Within DFT (PBE), Föppl-structure lithium peroxide is found to have a calculated band gap of 2.11 eV. As measured, it has an optical gap of 3.0 eV (powder, 295 K, UV/Vis diffuse reflectance).
the potassium gold arsenide K$_{3}$Au$_{3}$As$_{2}$ (R$\bar{3}$m, No. 166) was studied in hybrid DFT (HSE06), where its calculated band gap equals 1.60 eV.
the potassium nickel sulfide K$_{2}$NiS$_{2}$ (I4/mmm, No. 139) was studied in hybrid DFT (HSE06), where its calculated band gap equals 2.72 eV.
Rb$_{4}$OBr$_{2}$ (I4/mmm, No. 139) was studied in hybrid DFT (HSE06), where its calculated band gap equals 1.71 eV.
Within DFT (r2SCAN), Li5CrS3 (P4/nmm) is found to have a calculated band gap of 1.10 eV.
Ba$_{2}$SbAs (P31m, No. 157) was studied in hybrid DFT (HSE06), where its calculated band gap equals 0.75 eV.
Within DFT (r2SCAN), ClF$_{5}$ (chlorine pentafluoride) (Pnma, No. 62) (without spin polarization) is found to have a calculated band gap of 4.07 eV.
Within hybrid DFT (HSE06), YAcCl6 (P-3) is found to have a calculated band gap of 5.72 eV.
InCl (Cmcm) was studied in hybrid DFT (HSE06), where its calculated band gap equals 1.44 eV.
BaSrPI (R3m, No. 160) was studied in DD-RSH-CAM with spin-orbit coupling, where its calculated band gap equals 2.67 eV.
Within hybrid DFT (HSE06), AcFeO3 (Imma) is found to have a calculated band gap of 3.69 eV.
Within HSEsol, the cesium gallium hydride Cs$_{2}$GaH$_{3}$ (P$\bar{3}$m1, No. 164) is found to have a calculated band gap of 1.46 eV.
Within r2SCAN+rVV10, the gold tin fluoride Au$_{2}$SnF$_{8}$ (P$\bar{1}$, No. 2) is found to have a calculated band gap of 1.93 eV.
Within DFT (r2SCAN), Y4Ir (Pbcm) is found to have a calculated band gap of 0.00 eV.
the rubidium palladium hydride Rb$_{3}$Pd$_{2}$H$_{3}$ (I4/mmm, No. 139) was studied in DFT (r2SCAN), where its calculated band gap equals 1.20 eV.
the rubidium palladium telluride Rb$_{2}$PdTe$_{2}$ (Immm, No. 71) was studied in hybrid DFT (HSE06), where its calculated band gap equals 1.10 eV.
Within r2SCAN+rVV10, Ba$_{3}$BiO$_{3}$I$_{3}$ (P2$_{1}$/m, No. 11) is found to have a calculated band gap of 3.56 eV.
the rubidium gold zinc arsenide Rb$_{2}$Au$_{2}$ZnAs$_{2}$ (C2/m, No. 12) was studied in hybrid DFT (HSE06), where its calculated band gap equals 2.36 eV.
Within r2SCAN+U, Cs$_{2}$MnCl$_{4}$ (cesium tetrachloromanganate(II)) (I4/mmm, No. 139) is found to have a calculated band gap of 4.66 eV.
Within hybrid DFT (HSE06), the lithium thallium copper sulfide LiTlCu$_{2}$S$_{2}$ (P4/nmm, No. 129) is found to have a calculated band gap of 1.34 eV.
Within DFT (PBEsol), the titanium rhodium boride TiRh$_{6}$B$_{3}$ (P6$_{3}$mc, No. 186) is found to have a calculated band gap of 0.00 eV.
frankdicksonite (barium fluoride) was studied in PBE0, where its calculated band gap equals 9.51 eV. When BaF2 (Fm-3m) is measured, the band gap is 10.59 eV (fluorite, low temperature).
Zn(NO$_{3}$)$_{2}$ (zinc(II) nitrate) (R$\bar{3}$, No. 148) was studied in hybrid DFT (HSE06), where its calculated band gap equals 4.34 eV.
Within DFT (r2SCAN), the bismuth gold sulfide BiAu$_{3}$S$_{3}$ (R3c, No. 161) is found to have a calculated band gap of 1.42 eV.
Within hybrid DFT (HSE06), tetragonal Ru$_{2}$Sn$_{3}$ is found to have a calculated band gap of 0.07 eV.
Within DFT (r2SCAN), the calcium rhenium silicide CaRe$_{2}$Si$_{2}$ (I4/mmm, No. 139) is found to have a calculated band gap of 0.00 eV.
Within r2SCAN+rVV10, hexagonal CsMgBr3 (P6_3/mmc, No. 194) is found to have a calculated band gap of 4.95 eV.
LuBiF6 (Pmn21) was studied in DD-r2SCANH with spin-orbit coupling, where its calculated band gap equals 7.54 eV.
CuMoTe$_{2}$Cl (P$\bar{3}$m1, No. 164) was studied in hybrid DFT (HSE06), where its calculated band gap equals 1.22 eV.
Within DFT (r2SCAN), the sodium telluride NaTe (P4$_{2}$/mcm, No. 132) is found to have a calculated band gap of 0.00 eV.
Cs$_{2}$Te (caesium telluride) (Pnma, No. 62) was studied in DFT (r2SCAN), where its calculated band gap equals 2.29 eV. Experiment gives it a band gap of 3.3 eV.
Within r2SCAN+rVV10, the cesium copper telluride CsCuTe$_{4}$ (P2$_{1}$2$_{1}$2$_{1}$, No. 19) is found to have a calculated band gap of 0.61 eV.